{"formula": "wurtzite beryllium oxide", "sg": "P6₃mc, No. 186", "xc": "BEEF-vdW", "energy of formation [eV per atom]": -2.74, "observed": "formation enthalpy -608 kJ/mol, or -3.15 eV/atom (298 K)"}
{"formula": "wolframite-type iron tungstate", "xc": "r²SCAN", "energy of formation [eV per atom]": -2.04, "observed": "formation enthalpy -1155 kJ/mol (298 K)"}
{"formula": "half-Heusler TiCoSn", "xc": "BEEF-vdW, with its ensemble's spread", "energy of formation [eV per atom]": -0.25}
{"formula": "beta-sodium disulfide", "xc": "r2SCAN+D3", "energy of formation [eV per atom]": -1.04, "observed": "formation enthalpy -398 kJ/mol, or -1.03 eV/atom (powder, 298.15 K, experimental value quoted from the National Bureau of Standards tables)"}
{"formula": "orthorhombic copper germanate", "xc": "HSEsol", "energy of formation [eV per atom]": -1.37}
{"formula": "thorium disilicide", "sg": "P6/mmm, No. 191", "xc": "BLYP", "energy of formation [eV per atom]": -0.39, "observed": "formation enthalpy -174.1 kJ/mol (hexagonal, 298 K)"}
{"formula": "monoclinic tungsten trioxide", "sg": "P2₁/c, No. 14", "xc": "revPBE", "energy of formation [eV per atom]": -2.04, "observed": "formation enthalpy -842.7 kJ/mol, or -2.184 eV/atom (monoclinic, 298 K)"}
{"formula": "rutile-type osmium dioxide", "xc": "r2SCAN+rVV10", "energy of formation [eV per atom]": -1.09, "observed": "formation enthalpy -294.7 kJ/mol (298 K, Kubaschewski thermochemical tables)"}
{"formula": "cubic boron nitride", "xc": "BEEF-vdW", "energy of formation [eV per atom]": -1.12, "observed": "formation enthalpy -266.8 kJ/mol, or -1.383 eV/atom (cubic (c-BN), 298 K, fluorine combustion calorimetry)"}
{"formula": "tetragonal LaC2", "sg": "I4/mmm", "xc": "PET-OMat (a learned potential that was trained on PBE), at its own relaxed structure and not DFT's", "energy of formation [eV per atom]": -0.17, "observed": "formation enthalpy -17 kcal/mol (298 K)"}
{"formula": "Th7Rh3", "sg": "P63mc", "xc": "PET-OMATPES (a learned potential that was trained on r2SCAN), at its own relaxed structure and not DFT's", "energy of formation [eV per atom]": -0.62, "observed": "formation enthalpy -757.3 kJ/mol (hexagonal, 298 K)"}
{"formula": "rock-salt ytterbium monosulfide", "xc": "HSE06, corrected for spin-orbit coupling", "energy of formation [eV per atom]": -2.26, "observed": "formation enthalpy -97.9 kcal/mol (298 K)"}
{"formula": "chalcopyrite silver aluminum sulfide", "xc": "LAK", "energy of formation [eV per atom]": -0.98}
{"formula": "orthorhombic PtSi", "sg": "Pnma", "xc": "r²SCAN", "energy of formation [eV per atom]": -0.69, "observed": "formation enthalpy -120 kJ/mol (298.15 K)"}
{"formula": "antifluorite rubidium oxide", "xc": "vdW-DF3-opt2", "energy of formation [eV per atom]": -1.10, "observed": "formation enthalpy -330 kJ/mol (antifluorite, 298 K)"}
{"formula": "cesium carbonate", "sg": "P2₁/c, No. 14", "xc": "r2SCAN+rVV10", "remark": "it relaxed far from the starting structure", "energy of formation [eV per atom]": -1.94, "observed": "formation enthalpy -1.965 eV/atom (298 K)"}
{"formula": "cerium tritelluride", "sg": "Cmcm, No. 63", "xc": "GGA-PBE", "energy of formation [eV per atom]": -0.98}
{"formula": "Bi₇O₅F₁₁", "sg": "C2, No. 5", "xc": "HSE", "remark": "it relaxed far from the starting structure", "energy of formation [eV per atom]": -2.03}
{"formula": "AlB2-type yttrium diboride", "sg": "P6/mmm, No. 191", "xc": "PBE0", "energy of formation [eV per atom]": -0.60}
{"formula": "EuAuSb", "sg": "P63/mmc", "xc": "GGA-PBEsol", "energy of formation [eV per atom]": -0.89}
{"formula": "Ag₂PdO₂", "sg": "Immm, No. 71", "xc": "optB88-vdW", "energy of formation [eV per atom]": -0.33}
{"formula": "Re4Si7", "sg": "Cm", "xc": "optB86b-vdW", "energy of formation [eV per atom]": -0.38}
{"formula": "fluorite-type barium fluoride", "xc": "PET-OMat (a learned potential that was trained on PBE), at its own relaxed structure and not DFT's", "energy of formation [eV per atom]": -3.86, "observed": "formation enthalpy -287.9 kcal/mol (298 K)"}
{"formula": "tetragonal diplatinum silicide", "xc": "HSE", "energy of formation [eV per atom]": -0.84, "observed": "formation enthalpy -213 kJ/mol (298 K)"}
{"formula": "GdAg2", "sg": "I4/mmm", "xc": "BLYP", "energy of formation [eV per atom]": -0.36}
{"formula": "EuZn₂P₂", "sg": "P-3m1, No. 164", "xc": "vdW-DF2", "energy of formation [eV per atom]": -0.72}
{"formula": "rock-salt YS", "sg": "Fm-3m", "xc": "r²SCAN", "energy of formation [eV per atom]": -2.26}
{"formula": "FeTe₂O₅Br", "sg": "P2₁/c, No. 14", "xc": "r2SCAN0", "energy of formation [eV per atom]": -1.23}
{"formula": "In₂BP₃O₁₂", "sg": "P6₃/m, No. 176", "xc": "rev-vdW-DF2", "energy of formation [eV per atom]": -2.18}
{"formula": "LaCoGe₃", "sg": "I4mm, No. 107", "xc": "PBE+D3", "energy of formation [eV per atom]": -0.68}
{"formula": "AlB2-type MnB2", "sg": "P6/mmm", "xc": "PET-OMATPES (a learned potential that was trained on r2SCAN), at its own relaxed structure and not DFT's", "energy of formation [eV per atom]": -0.32, "observed": "formation enthalpy -94.1 kJ/mol (hexagonal, 298.15 K)"}
{"formula": "cesium hydroxide", "sg": "Cmc2₁, No. 36", "xc": "PET-OMat (a learned potential that was trained on PBE), at its own relaxed structure and not DFT's", "energy of formation [eV per atom]": -1.28, "observed": "CsOH (Cmcm): formation enthalpy -97.2 kcal/mol (298 K)"}